Computed values

Q: What does optB88-vdW give for Cd2SSe in R-3m?
A: The E_form is -0.60 eV per atom.

Task: estimate the GGA-PBEsol result for As3Se2S in P-3m1 (at a pressure of 20 GPa).
Answer: average volume per atom 16.3 Å^3/atom

Task: estimate the r2SCAN meta-GGA result for indium gallium aluminum oxide (In2GaAlO6) in P-6m2 (at a pressure of 4 GPa) (remark: without LO-TO splitting).
Answer: highest phonon wavenumber at q = 0 (without LO–TO splitting) 762 1/cm

Q: What does DFT-LDA give for LiBiO3 in R-3c (remark: doubtful: it includes the strain energy of another functional's geometry)?
A: The E_form is -1.37 eV per atom.

Q: What does DFT-LDA give for scandium gallium aluminum oxide (Sc2GaAlO6) in R3 (remark: doubtful)?
A: The hole conductivity effective mass (directional harmonic mean) is 1.937 m₀.

Task: estimate the MACE-MPA-0 (machine-learned potential) result for Pb2ZrHfO6 in Pmm2.
Answer: lowest zone-centre optic mode frequency (negative when imaginary) -58.05 1/cm

Task: estimate the PET-OMAD-S (machine-learned potential) result for Ga5NSb4 in P4/mmm (remark: without LO-TO splitting).
Answer: highest phonon wavenumber at q = 0 (without LO–TO splitting) 646 1/cm

Task: estimate the SevenNet-0 (machine-learned potential) result for α-Ga2O3 in R-3c (remark: without LO-TO splitting).
Answer: highest phonon wavenumber at q = 0 (without LO–TO splitting) 650 1/cm
When Ga2O3 (corundum, R-3c) is measured, the highest zone-centre phonon is 686.7 cm⁻¹ (film, Raman scattering).

Q: What does GGA-PBE give for manganese sulfide in I-4m2 ((001) biaxial strain, ε = -1%)?
A: The a-axis lattice constant is 3.878 Å, the unit-cell parameter c is 5.457 Å, the mass per unit volume is 3.520 g/cm3, the mean distance to the closest neighbouring atom is 2.371 Å, the minimum distance from S to its nearest neighbors is 2.371 Å and the distance from sulfur to the furthest atom in its first coordination sphere is 2.371 Å.
Experimentally, unstrained MnS (alabandite, Fm-3m) has a density of 4.05 g/cm³ (calculated from X-ray cell).

Q: What does PET-MAD-S 1.6 (machine-learned potential) give for intermetallic Ta2MoCd in Fm-3m?
A: The average volume per atom is 17.6 Å^3/atom.

Q: What does DFT-LDA give for intermetallic AuCuSn2 in P-3m1 (ε_[0001] = +3%, uniaxial)?
A: The near-Fermi-level density of states (DOS, window half-width ≈ 0.2 eV) is 0.323 states/eV per atom, the avg. Fermi velocity vF is 11.24 10⁵ m/s and the uniaxial stress (+ tensile, − compressive) is 3.857 GPa.

Q: What does r2SCAN meta-GGA give for Sr3HfTi2O9 in P4/mmm (remark: doubtful: it includes the strain energy of another functional's geometry)?
A: The E_form is -3.55 eV per atom.

Q: What does GGA-PBE give for GaVC2 in P3m1 (-1.5% uniaxial strain along [0001])?
A: The conduction-band effective mass is 5.00 m₀.

Task: estimate the GGA-PBEsol result for Pd2Co2GeSi in P-6m2 (remark: not the ground state).
Answer: near-Fermi-level density of states (DOS, window half-width ≈ 0.2 eV) 0.734 states/eV per atom, spin polarization around the Fermi energy -22.82 % and largest on-site spin moment 0.519 μ_B

Task: estimate the r2SCAN meta-GGA result for intermetallic SrPt2 in Fd-3m.
Answer: lowest zone-centre optic mode frequency (negative when imaginary) 84.72 1/cm

Task: estimate the rVV10 result for WMo3O12 in Pm (+1.2% biaxial strain in the (001) plane).
Answer: total energy per atom referenced to zero strain 2.681 meV atom⁻¹ and average in-plane normal stress (+ tensile, − compressive) 2.669 GPa

Q: What does TPSS give for barium hafnium lead oxide (Ba2HfPbO6) in P4/mmm?
A: The computed VBM–CBM gap is 0.63 eV.

Task: estimate the GGA-PBE result for a nanosheet of molybdenum disulfide (remark: without LO-TO splitting).
Answer: highest phonon wavenumber at q = 0 (without LO–TO splitting) 458 1/cm

Task: estimate the rev-vdW-DF2 result for TaMo3S4Se4 in P3m1.
Answer: near-Fermi-level density of states (DOS, window half-width ≈ 0.4 eV) 0.201 states/eV per atom

Q: What does SevenNet-l3i5 (machine-learned potential) give for Hg3PAs in P-6m2 (remark: without LO-TO splitting)?
A: The highest phonon wavenumber at q = 0 (without LO–TO splitting) is 221 1/cm.

Task: estimate the HSE06@PBE result for barium strontium zirconium oxide (BaSrZr2O6) in Amm2.
Answer: computed VBM–CBM gap 5.20 eV

Q: What does rev-vdW-DF2 give for FeTaSe4 in P-6m2?
A: The mass per unit volume is 7.493 g/cm3, the mean distance to the closest neighbouring atom is 2.510 Å, the a-axis lattice constant is 3.391 Å, the unit-cell parameter c is 12.30 Å and the average distance from the Se site to its 3 nearest neighbors is 2.510 Å.

Q: What does GGA-PBE give for intermetallic Mo2Co in Fm-3m (remark: not the ground state; doubtful)?
A: The largest on-site spin moment is 0.272 μ_B.

Q: What does GGA-PBEsol give for cadmium zinc sulfide (CdZnS2) in Pm ((001) biaxial strain, ε = +0.75%)?
A: The hole conductivity effective mass (directional harmonic mean) is 0.339 m₀, the total energy per atom referenced to zero strain is 0.746 meV atom⁻¹ and the average in-plane normal stress (+ tensile, − compressive) is 0.884 GPa.

Task: estimate the GFN1-xTB (tight binding) result for fluorite-type CoSi2 in Fm-3m.
Answer: average volume per atom 13.7 Å^3/atom
In the lab, it shows a volume of 12.87 Å³/atom (diffraction).

Task: estimate the GGA-PBEsol result for manganese iridium nickel nitride (Mn6IrNiN2) in P4/mmm (at a pressure of 10 GPa).
Answer: near-Fermi-level density of states (DOS, window half-width ≈ 0.2 eV) 1.170 states/eV per atom

Task: estimate the PET-MAD-S 1.6 (machine-learned potential) result for zirconium aluminum gallium antimonide (Zr10AlGaSb6) in P-31m (remark: without LO-TO splitting).
Answer: highest phonon wavenumber at q = 0 (without LO–TO splitting) 348 1/cm

Task: estimate the GGA-PBE result for zirconium cobalt bismuth antimonide (Zr2Co2BiSb) in R3m.
Answer: E_form -0.60 eV per atom

Q: What does GGA-PBE give for lithium zinc titanium hydride (Li2ZnTiH8) in P-1 (+3% strain along [001], no Poisson relaxation)?
A: The hole conductivity effective mass (directional harmonic mean) is 1.219 m₀.

Task: estimate the GGA-PBEsol result for MnFeSn4 in I422.
Answer: average volume per atom 18.4 Å^3/atom

Q: What does GGA-PBEsol give for intermetallic ZrAl in Pm-3m (constrained to the ZrRh lattice)?
A: The near-Fermi-level density of states (DOS, window half-width ≈ 0.2 eV) is 1.024 states/eV per atom and the avg. Fermi velocity vF is 3.506 10⁵ m/s.

Task: estimate the PET-OMAD-S (machine-learned potential) result for AuAg2Sb2 in Aea2.
Answer: average volume per atom 21.9 Å^3/atom